First-principles data

Y-Pd-Ga compound YPdGa in No. 189, (0001) in-plane biaxial strain of -1.6% by CHGNet 0.3.0 (machine-learned potential) => volume 20.0 Å³ per atom
Ta-V-Co compound Ta5VCo10 in No. 71, (001) in-plane biaxial strain of +3% by PET-OMat-S (machine-learned potential) => volume 13.3 Å³ per atom
BaAl2HfO6 (barium aluminum hafnium oxide) in No. 148 by revTPSS => volume 14.4 Å³ per atom
L12 GaFe3, +0.75% uniaxial strain parallel to [111] by PBEsol => volume 11.7 Å³ per atom [measured: unstrained GaFe3 (Pm-3m): volume = 12.45 Å³/atom (diffraction)]
Rh-Al compound Rh7Al in No. 225 by r2SCAN => volume 13.7 Å³ per atom
Ag2Bi2O2SSe in P4mm by HSE06+D3 => volume 18.0 Å³ per atom
Ta8Co3NiAl12 in R-3m by PBEsol => volume 14.4 Å³ per atom
TaNi6As in P4/mmm by MACE-MPA-0 (machine-learned potential) => volume 12.1 Å³ per atom
Pt-Cu-Al compound Pt3CuAl2 in No. 156 by MACE-MPA-0 (machine-learned potential) => volume 14.8 Å³ per atom
Sn4HfSe7Te3 in No. 156 by rev-vdW-DF2 => volume 27.8 Å³ per atom
ZrHfSi2C4 in No. 156, (0001) in-plane biaxial strain of +3% by PET-OMAD-S (machine-learned potential) => volume 13.6 Å³ per atom
Cr4AlGa in P4/nmm by PBEsol => volume 12.1 Å³ per atom